First-principles data

| Compound | Symmetry | System | experiment | Functional | Remark | Result |
|---|---|---|---|---|---|---|
| rhombohedral IGZO | R3m | Mn_Ga, 1 in 4 | - | PBEsol | - | net spin moment of the cell 4 μB; largest spin moment on one atom 3.250 μB |
| 4H-Ge | P63/mmc | Ir substituting for Ge (site 2 of 2), 1 in 32 | - | HSE06 | doubtful | net spin moment of the cell 0.500 μB; largest spin moment on one atom 0.020 μB |
| tetragonal Ta2NaRbO6 | P4/mmm | neutral V_O (2-fold site), 30-atom cell | - | r2SCAN | doubtful: the moment doesn't fit the electron count, so bands are partly filled on this k-mesh | net spin moment of the cell 1.117 μB; largest spin moment on one atom 0.171 μB |
| trigonal Zn3HgS3Se | P3m1 | Ag_Hg (next to 4 S), 25% Ag | - | PBEsol+D3(BJ) | doubtful | net spin moment of the cell 0.010 μB; largest spin moment on one atom 0.003 μB |
| orthorhombic ZnP2O4H4 | Pmma | neutral V_H (site 1 of 2), 44-atom cell | - | rVV10 | - | net spin moment of the cell 1 μB; largest spin moment on one atom 0.111 μB |
| orthorhombic ordered PbS0.125Se0.875 | Pmmm | neutral V_Pb (site 4 of 4), 32-atom cell | - | r2SCAN | doubtful: the moment doesn't fit the electron count, so bands are partly filled on this k-mesh | net spin moment of the cell 0.758 μB; largest spin moment on one atom 0.076 μB |
| Hf2MoO6 | C2/m | V substituting for Hf, 12.5% V | - | HISS | - | net spin moment of the cell 9 μB; largest spin moment on one atom 1.713 μB |
| trigonal Al2In2P3As | P3m1 | neutral V_In (site 2 of 2), 32-atom cell | - | r²SCAN+D4 | doubtful | net spin moment of the cell 1.03 μB |
| trigonal Cs3ClBr2 | P-3m1 | neutral V_Cs (next to 3 Br and 3 Cl), 24-atom cell | - | r²SCAN+D3(BJ) | - | net spin moment of the cell 0.963 μB; largest spin moment on one atom 0.169 μB |
| trigonal NiLaO6At | P312 | neutral H_i, 27-atom cell | - | AM05+U | - | net spin moment of the cell 0.989 μB |
| Mg2CuInS4 | I-42m | Mn substituting for Cu, 1 in 4 | - | LDA | doubtful: the moment doesn't fit the electron count, so bands are partly filled on this k-mesh | net spin moment of the cell 4.376 μB; largest spin moment on one atom 4.274 μB |
| monoclinic CaSrBa2Te4 | P2/m | Sb_Te (next to 3 Ba, 2 Ca and 1 Sr), 1 in 16 | - | r²SCAN+rVV10 | - | net spin moment of the cell 1 μB; largest spin moment on one atom 0.513 μB |
| Cs5CuO2Te | P4/mmm | Cd substituting for Cu, 1 in 4 | - | r2SCAN | doubtful: the moment doesn't fit the electron count, so bands are partly filled on this k-mesh | net spin moment of the cell 0.750 μB; largest spin moment on one atom 0.007 μB |
| tetragonal ordered CdS0.75Te0.25 | P-4m2 | Sb_S (site 2 of 2), 1 in 12 | - | r²SCAN+D4 | doubtful | net spin moment of the cell 0.333 μB; largest spin moment on one atom 0.135 μB |
| rhombohedral Al5GaInP7 | R3m | neutral V_P (site 5 of 7), 42-atom cell | - | EV93 | - | net spin moment of the cell 1.002 μB; largest spin moment on one atom 0.059 μB |
| tetragonal MgKRbCl4 | I4mm | Sb_Mg, 1 in 5 | - | PBEsol | - | net spin moment of the cell 1 μB; largest spin moment on one atom 0.369 μB |
| titanite-type CaGe2O5 | C2/c | Zn_Ge (6-fold site), 1 in 8 | - | PBEsol+D3 | - | net spin moment of the cell 2 μB; largest spin moment on one atom 0.584 μB |
| M-yttrium tantalate | C2/c | Mo_Ta, 25% Mo | - | AM05 | - | net spin moment of the cell 1 μB; largest spin moment on one atom 0.712 μB |
| fcc cobalt | - | - | Co (cubic close-packed (fcc), nanocrystalline, Fm-3m): ordered moment = 1.8 μB (film, 21.6 nm, for Co, 300 K, SQUID magnetometry) | r2SCAN | - | net spin moment of the cell 50.1 μB; largest spin moment on one atom 1.932 μB |
| BaLaAuTe3 | P21/m | neutral Te vacancy (next to 2 Ba and 3 La), 24-atom cell | - | r2SCAN | doubtful: the moment doesn't fit the electron count, so bands are partly filled on this k-mesh | net spin moment of the cell 1.249 μB; largest spin moment on one atom 0.096 μB |
| rhombohedral Ga6InP5As2 | R3m | neutral V_Ga (site 1 of 6), 42-atom cell | - | LDA | doubtful | net spin moment of the cell 0.203 μB; largest spin moment on one atom 0.024 μB |
| Lu2ZnO4 | C2/m | Zr substituting for Lu (site 2 of 2), 1 in 8 | - | PBEsol | - | net spin moment of the cell 0.944 μB; largest spin moment on one atom 0.065 μB |
| monoclinic yttrium niobate | - | In_Nb, 1 in 4 | - | r2SCAN | - | net spin moment of the cell 2 μB; largest spin moment on one atom 0.657 μB |
| orthorhombic ZnSr2S3 | Pnma | P_S (site 2 of 3), 1 in 24 | - | r2SCAN | - | net spin moment of the cell 1 μB; largest spin moment on one atom 0.408 μB |